Simulation summary

According to GGA-PBEsol, Ge2SiN4 (Fd-3m) (-0.75% biaxial strain in the (001) plane) (remark: without LO-TO splitting) has a top zone-centre optical mode of 868 cm⁻¹.
According to rev-vdW-DF2, SnAsS3 (C2/m) has a CBM effective mass of 0.23 m0.
According to PET-MAD-S 1.6 (machine-learned potential), BiSc5Te4 (Immm) has a min. optical phonon freq. at Γ (imag. as negative) of 20.31 cm⁻¹.
At the HSE level, Mg2Cd5Te7 (R3m) (-2.4% [0001] uniaxial strain) shows a calculated direct gap Eg,dir of 1.811 eV.
According to M08-SO, ZnCdMg2Te4 (I-42m) (-2% equibiaxial strain in (001)) has a calculated direct gap Eg,dir of 3.665 eV.
At the rVV10 level, ordered Hf0.25Zr0.75Se3 (Cm) (+3% strain along the [010] axis, no transverse cell relaxation) shows a CBM effective mass of 0.33 m0.
At the SevenNet-l3i5 (machine-learned potential) level, CuLaO3 (Ama2) shows a volume per atom of 14.2 Å^3/atom. Experimentally, CuLaO3 (P4/mmm) has a volume of 11.59 Å³/atom (diffraction).
At the HSE06+D3 level, C7H9N (Fdd2) (external pressure of 1 GPa) shows a first-shell H bond distance (max.) of 1.092 Å and a volumetric change of -7.650 %.